Simulation summary

YMg2Ga3 in P-3m1 / DFT-r2SCAN / V/N 20.0 Å3/atom
orthorhombic Rh$_{5}$PdAl$_{6}$ in Immm / DFT-r2SCAN / N(E$_{F}$) 0.46 per eV per atom
SrIr4Bi12 in Im-3 / r2SCAN+rVV10 / ħω_p (intraband, unscreened) 2.42 eV / lowest plasmon frequency 14.65 eV / α$_{s}$ (opaque sample) 43 % / visible light transmittance of a 10 nm film 15 % / average imaginary part of the interband relative permittivity (800–2500 nm) 27
CaAu in Cmcm / DFT-r2SCAN / CIELAB lightness L* 73 / a* coordinate in CIELAB color space 14 / b* (CIELAB color) 6 / C* 15
orthorhombic ZrNbSi$_{2}$ in Pmc2$_{1}$ / DFT-r2SCAN / modulus of the niobium nuclear quadrupole coupling e²Qq/h 27.8 MHz / highest ν$_{NQR}$(Nb) 4.56 MHz
cubic Ca$_{3}$SnN in Pm$\bar{3}$m / DFT-r2SCAN / shear elastic modulus 38.9 GPa / Young's modulus 95.4 GPa / Poisson's ratio σ 0.23 / density ρ 3.60 g/cm^3 / bulk modulus 58.0 GPa / universal anisotropy index A^U 0.30
triclinic C$_{10}$H$_{10}$Cl$_{2}$N$_{2}$O in P$\bar{1}$ / r2SCAN+rVV10 / number of electrons in occupied 2p states per C atom 2.7 / occupied C 2p band centre relative to the VBM -4.80 eV / number of electrons in occupied 1s states per H atom 0.6 / occupied H 1s band centre relative to the VBM -5.12 eV / number of electrons in occupied 2p states per O atom 4.6 / occupied O 2p band centre relative to the VBM -3.18 eV
orthorhombic CsOH·2H$_{2}$O in Pca2$_{1}$ / DFT-r2SCAN / conduction-band effective mass along c 0.44 m_0 / conduction-band effective mass along a 0.45 m_0 / electron effective mass along the b axis 0.45 m_0
Ba3Rh2HfO9 in P-3m1 / DFT-r2SCAN / mean Bader charge on barium atoms 1.59 e / mean Bader charge on rhodium atoms 1.63 e / mean Bader charge on hafnium atoms 2.63 e / mean Bader charge on oxygen atoms -1.18 e
cubic ScRh$_{3}$ in Pm$\bar{3}$m / DFT-r2SCAN / V/N 14.8 Å3/atom; vs measured: volume 14.81 Å³/atom (diffraction)
tetragonal Y$_{2}$Ni$_{3}$AuGe$_{4}$ in P$\bar{4}$m2 / DFT-r2SCAN / imaginary part of the interband dielectric function at 0.5 eV 32 / imaginary part of the interband dielectric function at 0.75 eV 29 / imaginary part of the interband dielectric function at 1 eV 27 / imaginary part of the interband dielectric function at 1.25 eV 24 / imaginary part of the interband dielectric function at 1.5 eV 19 / imaginary part of the interband dielectric function at 2 eV 13
Ba3MgSn2O9 in P-3m1 / DFT-HSE06 / theoretical band gap E$_{g}$ 0.00 eV